wurtzite AlP [P6_3mc, no. 186], pressure: 3 GPa
functional: PBEsol
mean atomic volume: 19.8 Å3/atom

MgSiSb2 [I-42d, no. 122]
functional: PBEsol
mean atomic volume: 30.0 Å3/atom

LuY3O6 [R3, no. 146], +2.4% (0001) biaxial strain
functional: SevenNet-0 (machine-learned potential)
mean atomic volume: 14.9 Å3/atom

Mn2GeMoO7 [Cm]
functional: MACE-MPA-0 (machine-learned potential)
mean atomic volume: 13.8 Å3/atom

InPt2Gd2 [Pbam, no. 55]
functional: PBE+U
mean atomic volume: 23.5 Å3/atom

Hf8N5 [P-4m2]
functional: PBEsol
mean atomic volume: 13.9 Å3/atom

GeSiO3 [Amm2, no. 38]
functional: PBEsol
mean atomic volume: 11.6 Å3/atom

Sn4C3Ge [P3m1, no. 156], -1.5% (11-20) biaxial strain
functional: PBEsol
mean atomic volume: 18.2 Å3/atom

Sn2In2CuAg3 [Pm, no. 6], +1.6% (100) biaxial strain
functional: PBE
mean atomic volume: 21.7 Å3/atom

TaLaO4 [P-4m2, no. 115]
functional: MACE-MPA-0+D3(BJ) (machine-learned potential)
mean atomic volume: 12.4 Å3/atom
observed: TaLaO4 (Cmc21): volume = 13.72 Å³/atom (diffraction)

PbScY [I4/mmm, no. 139]
functional: PET-OMat-S (machine-learned potential)
mean atomic volume: 27.5 Å3/atom

WZ AlAs
functional: PBE+D3(BJ)
mean atomic volume: 22.8 Å3/atom
observed: AlAs (F-43m): volume = 22.67 Å³/atom (diffraction)

SnGe7Si2 [R3m, no. 160], +2% (0001) biaxial strain
functional: PET-MAD-S 1.6 (machine-learned potential)
mean atomic volume: 24.2 Å3/atom

MoW2S9 [Cmmm, no. 65]
functional: PBE
mean atomic volume: 28.0 Å3/atom

HfSi [Cmmm, no. 65]
functional: r2SCAN
mean atomic volume: 17.4 Å3/atom
observed: HfSi (Pnma): volume = 16.97 Å³/atom (diffraction)

TiZrPbSnO6 [Imm2, no. 44], +1.2% (001) biaxial strain
functional: PET-OMAD-S (machine-learned potential)
mean atomic volume: 13.4 Å3/atom

TiNbCo4Al2 [R-3m]
functional: PBE
mean atomic volume: 12.8 Å3/atom

InAg2La [Fm-3m, no. 225]
functional: SCAN
mean atomic volume: 23.1 Å3/atom
observed: volume = 22.90 Å³/atom (diffraction)

NiCo2Si6 [Immm, no. 71]
functional: SevenNet-l3i5 (machine-learned potential)
mean atomic volume: 12.9 Å3/atom

MoW3Te8 [Imm2], -0.75% uniaxial strain along [001]
functional: rev-vdW-DF2
mean atomic volume: 25.3 Å3/atom

Hf3CN2 [P-3m1, no. 164], -0.8% (0001) biaxial strain
functional: PBE
mean atomic volume: 11.9 Å3/atom

NbTiN2 [P4/mmm, no. 123], +0.5% [110] uniaxial strain
functional: PET-MAD-S 1.6 (machine-learned potential)
mean atomic volume: 10.2 Å3/atom

Fe2BaS4 [I4/m, no. 87]
functional: AM05
mean atomic volume: 19.6 Å3/atom

Ga4Se3S [R3m, no. 160], +1.6% (0001) biaxial strain
functional: PET-OMat-S+D3(BJ) (machine-learned potential)
mean atomic volume: 24.2 Å3/atom

ZnS [P3m1, no. 156]
functional: PBEsol
mean atomic volume: 19.2 Å3/atom
observed: ZnS (16-layer polytype, P63mc): volume = 19.78 Å³/atom (diffraction)

TiSiO4 [P-3m1, no. 164]
functional: PBE
mean atomic volume: 20.6 Å3/atom

InGa2AlO6 [R3], +0.5% biaxial strain in the (0001) plane
functional: MACE-MPA-0 (machine-learned potential)
mean atomic volume: 10.4 Å3/atom

cubic PbHfO3 [Pm-3m]
functional: WC
mean atomic volume: 14.0 Å3/atom
observed: PbHfO3 (Pbam): volume = 14.10 Å³/atom (100 K, diffraction)

Sn2Ge5Si [I-42m], +2% biaxial strain in the (001) plane
functional: PBEsol
mean atomic volume: 25.8 Å3/atom

hexagonal InN
functional: PBE
mean atomic volume: 16.5 Å3/atom
observed: volume = 15.39 Å³/atom (diffraction)

Al2Ga3PSb4 [Imm2, no. 44]
functional: PBE
mean atomic volume: 28.2 Å3/atom

ZrHfO4 [Pmmn, no. 59], -0.8% (001) biaxial strain
functional: PBE
mean atomic volume: 11.2 Å3/atom